Calculated properties

crystal & space group & method & volume [Å³ per atom] & lab value \\
\hline
potassium iron oxide (KFeO₂) & P6₃22 & r2SCAN+U & 16.2 & KFeO2 (Pbca): volume = 15.55 Å³/atom (diffraction) \\